Formula; Space group; Case; lab value; Theory; Remark; Result
CsCNS; Pnma; (100) surface, 11.9 Å film; -; PBEsol; -; "avg. NN distance rNN 1.780 Å; film thickness (nucleus to nucleus) 11.54 Å; shortest interatomic distance 1.191 Å"
AlAg(112̄0) surface; #166; slab thickness = 8.8 Å; -; PET-OMat-S (machine-learned potential); -; γ_surf 0.83 J/m2
SnGeSe₂; #26; free-standing 2D crystal, number of layers: 2; -; LDA; doubtful; ionization potential 4.74 eV
InNaTe₂; #140; -; volume = 31.53 Å³/atom (diffraction); MACE-MPA-0 (machine-learned potential); -; volume 32.4 Å3/atom
WSeTe; P63mc; sheet, 1 layer; -; HSEsol; -; theoretical minimum direct band gap 2.058 eV
B19 PtMo(100) surface; -; slab thickness = 4.5 Å; -; PET-MAD-S 1.6 (machine-learned potential); -; γ_surf 2.29 J/m2
In2AlAs3; I-4m2; (100) surface, 6.4 Å film; -; PBE0@PBE; -; theoretical minimum direct band gap 2.159 eV
2H-PbI2; P-3m1; sheet, 1 layer; bulk PbI2 (P-3m1): band gap = 2.6 eV (300 K); r2SCAN+rVV10; -; theoretical minimum direct band gap 3.313 eV
SnO; #62; free-standing 2D crystal, number of layers: 4; SnO (P4/nmm): optical gap = 4.2 eV (nanostructure, 1 layer, electron energy-loss onset); rVV10; -; theoretical band gap Eg 1.69 eV
InAlP₂; #115; -; -; GFN1-xTB (tight binding); -; θD from the mean sound velocity 327.9 K
WNbC₂; #123; -; -; PET-OMat-S (machine-learned potential); -; volume 10.9 Å3/atom
SnGeSb₂; #160; -; -; PBEsol; -; "lattice parameter a 4.837 Å; c lattice constant 18.43 Å; ρ_calc 5.801 g/cm³; avg. NN distance rNN 2.761 Å; shortest interatomic distance 2.706 Å"
Ge3Si3N8; Pm; neutral Ge vacancy (site 1 of 3), 28-atom cell; -; PBEsol; -; "average outward displacement of the defect's nearest neighbors -0.050 Å; largest atomic shift in the host crystal 0.168 Å"
SnGe₅Si₂; #156; neutral Sn vacancy, supercell of 32 atoms; -; PBE; -; D(E) averaged from about 0.4 eV below to about 0.4 eV above EF 0.241 states/eV per atom
Ga₂Al₄PAs₂Sb₃; #6; -; -; PET-OMat-S (machine-learned potential); -; "isotropic shear modulus μ (Hill approximation) 33.85 GPa; Young's modulus E in the Hill approximation 84.47 GPa; frequency of the highest optical mode at Γ in the computed cell 384.3 1/cm; E_mix (ref. Ga₆PAs₂Sb₃ and Al₆PAs₂Sb₃, both Pm) 6.506 meV atom⁻¹; VRH Poisson's ratio 0.248; empirical-model Hv 5.111 GPa"
IrRhAl2; P4/mmm; (110) surface, 6.3 Å film; -; PBEsol; -; WF 4.97 eV
GeSi5; Pm; -; -; PBEsol; -; mean nearest-neighbour (NN) distance of germanium for a coordination number of 4 2.389 Å
TiSi2-type TiGe₂(100) surface; -; slab thickness = 3.8 Å; -; PBEsol; -; γ_surf 1.66 J/m2
AuPtBa₂As₂; #187; neutral Au vacancy, 24-atom supercell, elemental reference states; -; BLYP; doubtful: it includes the strain energy of another functional's geometry; energy of formation 0.49 eV
vacancy-ordered double perovskite HfCs₂I₆; -; neutral Cs vacancy, supercell of 36 atoms; -; B3LYP; doubtful: the k-mesh, or the interpolation on it, may be too coarse; "theoretical largest gap near EF 2.829 eV; theoretical HOMO-LUMO gap 0.332 eV"
In₂Sc₃N₅(010) surface; #71; slab thickness = 6.9 Å; -; PBEsol; -; E_vac − E_CBM 3.24 eV
TiTe2; R3m; -; -; LDA; doubtful; D(E) averaged from about 0.2 eV below to about 0.2 eV above EF 0.600 states/eV per atom
W2MoSi6; C222; V substituting for W, 1 in 8; -; PET-OMat-S (machine-learned potential); -; substitutional energy -0.85 eV
Au₂LiNaGe₂; #44; neutral Au vacancy, supercell of 24 atoms; -; r2SCAN; -; D(E) averaged from about 0.4 eV below to about 0.4 eV above EF 0.262 states/eV per atom
NiSi(100) surface; #59; slab thickness = 13.3 Å; -; r2SCAN; -; "avg. NN distance rNN 2.300 Å; film thickness (nucleus to nucleus) 11.83 Å; shortest interatomic distance 2.229 Å"
Al₂GaInO₆; #8; -; -; r2SCAN; -; "theoretical largest gap near EF 2.896 eV; theoretical HOMO-LUMO gap 2.896 eV"
Ga4CO4; Cmc21; -; -; MACE-MPA-0 (machine-learned potential); -; "isotropic shear modulus μ (Hill approximation) 40.35 GPa; Young's modulus E in the Hill approximation 103.0 GPa; frequency of the highest optical mode at Γ in the computed cell 627.3 1/cm; VRH Poisson's ratio 0.277; aggregate compressional wave velocity VP 5.299 km/s; transverse sound velocity vt of the polycrystalline aggregate 2.943 km/s"
B2 AlRh(110) surface; #221; slab thickness = 4.2 Å; -; PET-MAD-S 1.6 (machine-learned potential); -; γ_surf 2.18 J/m2
InScN₂(110) surface; #123; slab thickness = 9.1 Å; -; PBE; doubtful: the gap is so narrow that the bands may be crossed or inverted; theoretical minimum direct band gap 0.664 eV
InTl; #166; -; -; PBE; -; "D(E) averaged from about 0.2 eV below to about 0.2 eV above EF 0.496 states/eV per atom; Fermi velocity averaged over the Fermi surface 11.45 10⁵ m/s"
ZnCdLi₂P₂; #160; Al atom occupying a Zn lattice site, +2% biaxial strain in the (0001) plane (cubic {111}), 1 in 4 substituted; -; PBEsol; -; "lattice parameter a 4.227 Å; c lattice constant 20.18 Å; ⟨d⟩ from the doped site to its 4 NNs 2.477 Å; change in cell volume per atom 0.060 %"
β-Si₃N₄; -; Se atom occupying a N lattice site (site 2 of 2), 1/16 substitution; -; PBE+D3(BJ); doubtful: it includes the strain energy of another functional's geometry; substitutional energy 6.61 eV